Simulation summary

We ran HSE06 on the yttrium nickel phosphide YNiP [P6_3/mmc, No. 194] and found that its calculated bandgap is 0.00 eV.
We ran rVV10 on chalcopyrite CuBSe2 (uniaxial strain ε = -1.5% along [110]) and found that its calculated bandgap is 1.51 eV.
We ran r²SCAN+rVV10+SOC on LaSAt [C2/m, No. 12] and found that its calculated bandgap is 2.10 eV.
When orthorhombic tungsten diphosphide (biaxially strained by +1% in the (100) plane) is calculated with HSE06, the calculated bandgap is 0.00 eV. Measurements on unstrained WP2 (Cmc21) find a band gap of 0 eV (a metal, no gap).